Formula, Space group, Case, Theory, Remark, Result, measured
zinc metavanadate (ZnV2O6), "C2, No. 5", -, BLYP, -, theoretical band gap 2.4 eV, "ZnV2O6 (C2/m): band gap = 2.09 eV (powder, diffuse reflectance)"
A15 Nb3Au, -, +3% biaxial strain parallel to (111), WC, -, lowest optical phonon at the zone centre (negative if imaginary) 76.88 cm⁻¹, -
Mg3GeTe4, "I-42m, No. 121", -, DFT (r2SCAN), -, static permittivity 10, -
CdZn2S3, "I-4m2, No. 119", -, AM05+U, -, theoretical smallest direct gap 1.801 eV, -
L21 TiNi2Ga, -, -, PET-OMat-S (machine-learned potential), -, volume 13 Å³ per atom, volume = 12.71 Å³/atom (diffraction)
InGa4AlNAs5, "Cm, No. 8", -, PET-OMat-S (machine-learned potential), without LO-TO splitting, top optical phonon 507 cm⁻¹, -
YVS4, P-1, -, HSE06+D3, -, volume 25 Å³ per atom, -
Ag2BiGaTe4, "I-4, No. 82", -, hybrid DFT (HSE06), -, mean electron mass 0.36 electron masses, -
MnAl2, P4/mmm, -, rSCAN, -, net moment 0.6 μB per atom, -
Hf2AuCu, "P4/mmm, No. 123", -, rMS-RPBEl, -, density of states within about 0.2 eV of the Fermi level 1.063 states/eV per atom; mean Fermi velocity 2.855 10⁵ m/s, -
barium peroxide (BaO2), "Cmcm, No. 63", uniaxial strain ε = -2.4% along [010], SevenNet-l3i5 (machine-learned potential), -, volume 22 Å³ per atom, unstrained BaO2 (I4/mmm): volume = 16.52 Å³/atom (diffraction)
Mn4GaAl, Cmmm, -2.4% biaxial strain in the (001) plane, DFT (PBEsol), without LO-TO splitting, top optical phonon 403 cm⁻¹, -
Zn2Cd2Se2TeS, P1, -, hybrid DFT (HSE06), -, energy of formation -0.8 eV per atom, -
BaLaIn4, "P6/mmm, No. 191", -, hybrid DFT (HSE06), doubtful: it relaxed to a cell whose proportions differ from the given one's by over 8%, energy of formation -0.6 eV per atom, -
AuInSn, "F-43m, No. 216", -, DFT (r2SCAN), -, "density of states within about 0.2 eV of the Fermi level 0.317 states/eV per atom; mean Fermi velocity 11.32 10⁵ m/s; Drude plasma energy (mean over directions) 6.695 eV; resistivity times mean free path, ρλ (mean over directions) 13.03 10⁻¹⁶ Ω m²", -
IrRu2, "I4/mmm, No. 139", at the lattice parameters of IrPt2, PBEsol+DMFT, -, largest lasting moment of a d shell in the paramagnet 0.133 μB; largest instantaneous moment of a d shell 1.619 μB; mass enhancement of the quasiparticles 1.169, -